Computed values

## tin tungsten molybdenum sulfide (SnWMoS₆) (Cm, #8), ultrathin sheet, 1L nanosheet
mBEEF results
calculated bandgap: 0.6 eV

## Eu₂Ca₄Sn₃Pb₅ intermetallic (C2, #5)
DFT (r2SCAN) results
calculated bandgap: 0.0 eV

## CeRuSn intermetallic (C2/m, #12)
hybrid DFT (HSE06) results
calculated bandgap: 0.0 eV

## Ge2Si5 (C2/m), (100) surface, 15.7 Å film, hydrogen-capped
DFT-LDA results
calculated bandgap: 0.8 eV

## AuSn, (110) film, about 15 Å thick, with Pd for the outermost Au
DFT (PBEsol) results
calculated bandgap: 0.0 eV

## manganese titanium fluoride (MnTiF₆) (Fm3̄m, #225)
HISS results
calculated bandgap: 4.9 eV

## zirconium vanadium sulfide (Zr₃VS₈) (R3̄m, #166)
PBEsol+SOC results
calculated bandgap: 0.0 eV

## Ca6ZnAl (I4/mmm), (100) surface, 5.3 Å film
hybrid DFT (HSE06) results
calculated bandgap: 0.0 eV

## AlB2, (11-20) film, about 8 Å thick, with Cd for the outermost Al
MS-PBEl results
calculated bandgap: 0.0 eV

## platinum nickel silicide (Pt₂NiSi₄) (R3̄m, #166), (112̄0) face, film thickness 3.8 Å
DFT (PBEsol) results
calculated bandgap: 0.0 eV

## Cu₇GaAl₄ intermetallic (P1̄, #2), (001) face, film thickness 19.0 Å
hybrid DFT (HSE06) results
calculated bandgap: 0.0 eV

## scandium vanadium boride (ScVB₄), (112̄0) slab, thickness of about 8 Å, with substitution of the outermost Sc by Y
DFT (PBEsol) results
calculated bandgap: 0.0 eV

## ZnHgSeTe (Pmn2₁, #31), (110) face, film thickness 7.7 Å
DFT (r2SCAN) results
calculated bandgap: 1.5 eV

## Ru₃Pt₂Ni intermetallic (Cm, #8)
hybrid DFT (HSE06) results
calculated bandgap: 0.0 eV

## RhCo2Ni (P3m1)
hybrid DFT (HSE06) results
calculated bandgap: 0.0 eV

## Ca₃STe₂ (P3̄m1, #164)
hybrid DFT (HSE06) results
calculated bandgap: 2.2 eV

## lead chromium oxide (PbCrO₄) (I4₁/a, #88)
PBEsol+U results
calculated bandgap: 2.0 eV
experimental value: PbCrO4 (monazite, monoclinic P21/n, P21/c): band gap = 2.3 eV (optical absorption)

## TaCo₈ intermetallic (I4/mmm, #139)
HSEsol results
calculated bandgap: 0.0 eV

## zirconium rhodium nitride (Zr₃RhN), (110) slab, ~9 Å thick, indexed on the ordered crystal's axes, outermost Zr replaced by Ti
hybrid DFT (HSE06) results
calculated bandgap: 0.0 eV

## lanthanum platinum germanide (LaPt₂Ge) (Pnma, #62)
HISS results
calculated bandgap: 0.0 eV

## NiAlP, (110) film, about 12 Å thick (on the ordered crystal's own axes), with Ga for the outermost Al
PBEsol+DMFT results
calculated bandgap: 0.0 eV

## Ag4In (R-3m), (10-11) surface, 5.1 Å film
hybrid DFT (HSE06) results
calculated bandgap: 0.0 eV

## V₃CrMn intermetallic (Cmcm, #63), (001) face, film thickness 6.1 Å
hybrid DFT (HSE06) results
calculated bandgap: 0.0 eV

## francium ruthenium fluoride (FrRuF₆) (R3̄m, #166), (112̄0) face, film thickness 4.1 Å
HISS results
calculated bandgap: 5.0 eV